DFT results

Within PBE, KBa2Fe6As6 in C2/m is found to have a magnetic moment of 0.00 μB per atom.

C2H2Cl4 in P21/c (at 2 GPa) was studied in evGW0@r2SCAN, where its calculated smallest direct gap equals 8.543 eV.

Within PBEsol, ZrS2 in Pmmn is found to have a volume of 18.0 Å³ per atom.

Within r2SCAN, orthorhombic YbNiIn$_{2}$ in Cmcm ([010] axis strained uniaxially by -3%) is found to have a longest distance from In to its first shell of neighbours of 3.365 Å and a mean transverse strain of 0.838 %.

Within SevenNet-0+D3(BJ) (machine-learned potential), orthorhombic Cs$_{2}$MgCoAg$_{2}$S$_{4}$ in C222 is found to have a shear modulus (Hill average) of 10.54 GPa, a Young's modulus (Hill average) of 27.44 GPa, a Poisson's ratio (Hill average) of 0.302, a longitudinal speed of sound in a polycrystal of 2.840 km/s, a transverse speed of sound in a polycrystal of 1.514 km/s and an elastic Debye temperature of 172.2 K.

Within SCAN, triclinic ordered NaSbTe$_{0.5}$Se$_{1.5}$ in P1 is found to have an electron effective mass of 0.23 electron masses.

Within SCAN, tetragonal Au$_{2}$HgGeS$_{4}$ in I$\bar{4}$2m is found to have a calculated band gap of 0.00 eV.

tetragonal Sr$_{3}$In$_{2}$O$_{6}$ in I4/mmm ((001) biaxial strain, ε$_{∥}$ = +1.5%, ε$_{⊥}$ = 0) was studied in MACE-MPA-0 (machine-learned potential), where its energy relative to the unstrained cell equals 5.326 meV/atom and its mean in-plane stress, positive in tension equals 3.345 GPa.

Within HSE06+D3(BJ), C9H8BrNO in P-1 is found to have a calculated band gap of 3.95 eV.

Within LDA, trigonal Pd$_{9}$Pb$_{2}$Ge in P$\bar{3}$m1 is found to have a calculated band gap of 0.00 eV.

tetragonal Au$_{7}$Al in I4/mmm was studied in PBEsol, where its volume equals 16.9 Å³ per atom.

Within PBEsol, tetragonal InPb$_{2}$ in I4/mmm is found to have a calculated band gap of 0.00 eV.

Within PBEsol, cubic TlBr in Pm$\bar{3}$m is found to have a hole mass (harmonic mean over directions) of 0.312 m_e. Experiment gives TlBr (Pm-3m) a hole mass of 0.7 m_e (cubic, polaron).

cubic Co$_{7}$Al in Fm$\bar{3}$m was studied in r2SCAN, where its magnetic moment equals 1.43 μB per atom.

Within PBEsol, monoclinic RbAg$_{2}$TlSe$_{2}$ in C2/m is found to have a formation energy of -0.43 eV per atom.

Within SevenNet-0+D3(BJ) (machine-learned potential), monoclinic ordered In$_{0.4}$Ga$_{0.6}$P in Cm (+2.4% strain along the [010] axis, no transverse cell relaxation) is found to have an energy relative to the unstrained cell of 4.334 meV/atom and a uniaxial stress, positive in tension of 2.591 GPa.

Within r2SCAN, cubic Mn$_{6}$PtPd in Fm$\bar{3}$m (remark: doubtful) is found to have a volume of 15.4 Å³ per atom.

Within HSE06, cubic Cu$_{2}$MnSn in Fm$\bar{3}$m (tetrahedral magnetic structure) is found to have a largest spin moment on one atom of 4.146 μB. In the lab, Cu2MnSn (Heusler, Fm-3m) shows an ordered moment of 4.1 μB (for Mn).

tetragonal InB$_{4}$N$_{5}$ in I$\bar{4}$ was studied in SevenNet-l3i5 (machine-learned potential), where its shear modulus (Hill average) equals 144.2 GPa, its Young's modulus (Hill average) equals 364.1 GPa, its elastic constant C11 equals 430.9 GPa, its elastic constant C12 equals 125.3 GPa, its elastic constant C13 equals 193.1 GPa and its elastic constant C33 equals 423.5 GPa.

trigonal SrZrTeO$_{6}$ in P312 (pressurized to 9 GPa) was studied in HSE06, where its onset of strong absorption (10 per μm) equals 6.090 eV, its reflectance at 589 nm equals 8.505 %, its refractive index at 589 nm equals 1.823, its extinction coefficient at 589 nm equals 0.000, its refractive index at 193 nm equals 2.266 and its extinction coefficient at 193 nm equals 0.342.

SnGe2Pb2 in Imm2 was studied in PBEsol, where its formation energy equals 0.22 eV per atom.

orthorhombic CO$_{2}$ in Cmce (pressurized to 0.5 GPa) was studied in SOGGA11, where its calculated smallest direct gap equals 7.886 eV.

Within r2SCAN, Co2NiPt2 in R3m is found to have a formation energy of -0.03 eV per atom.

Within GFN1-xTB (tight binding), tetragonal TaSi$_{5}$C$_{6}$ in P$\bar{4}$m2 (remark: without LO-TO splitting) is found to have a highest zone-center phonon of 765 cm⁻¹.

Within r2SCAN+D3(BJ), 2H-NbSe$_{2}$ in P6$_{3}$/mmc (remark: doubtful: a label or description may not fit the structure that was computed) is found to have a density of states within about 0.2 eV of the Fermi level of 0.927 states/eV per atom, a shear modulus (Hill average) of 23.12 GPa, a Young's modulus (Hill average) of 59.61 GPa, an elastic constant C11 of 152.1 GPa, an elastic constant C12 of 53.01 GPa and an elastic constant C13 of 10.39 GPa. In experiments on NbSe2 (P63/mmc), the C11 is 106 GPa, the C12 is 14 GPa and the C13 is 31 GPa.

Within PET-OMat-S (machine-learned potential), monoclinic Ge$_{5}$Si$_{4}$C$_{3}$ in Pm is found to have a formation energy of 0.39 eV per atom.

Within r2SCAN, HfAg3 in Pm-3m is found to have a volume of 18.5 Å³ per atom.

Within TASK, monoclinic ZrSn$_{2}$S$_{4}$Se$_{2}$ in Cm is found to have an electron effective mass of 0.78 electron masses.

cubic Cu in Fm$\bar{3}$m was studied in r2SCAN, where its density of states within about 0.2 eV of the Fermi level equals 0.283 states/eV per atom, its mean Fermi velocity equals 11.51 10⁵ m/s, its shear modulus (Hill average) equals 58.00 GPa, its Young's modulus (Hill average) equals 155.5 GPa, its elastic constant C11 equals 199.7 GPa and its elastic constant C12 equals 143.5 GPa. Experimentally, it has a shear modulus of 44 GPa (fcc), a Young's modulus of 123 GPa (fcc), a C11 of 168.3 GPa (single crystal, 298 K) and a C12 of 121 GPa (single crystal, 300 K).

Within r2SCAN, tetragonal PdIn$_{2}$Br$_{4}$Cl$_{2}$ in I4/mmm is found to have a formation energy of -0.71 eV per atom.

cubic GaSe in Fm$\bar{3}$m was studied in MS-B86bl, where its volume equals 21.0 Å³ per atom. Experimentally, GaSe (P63/mmc) has a volume of 24.13 Å³/atom (diffraction).

trigonal TiSn$_{3}$SSe$_{7}$ in P3m1 (pressurized to 2 GPa) was studied in r2SCAN+D3(BJ), where its lattice constant a equals 3.713 Å, its lattice constant c equals 23.60 Å, its density equals 5.828 g/cm³, its mean distance to the nearest neighbour equals 2.635 Å, its shortest distance from Sn to its first shell of neighbours equals 2.583 Å and its longest distance from Sn to its first shell of neighbours equals 2.675 Å.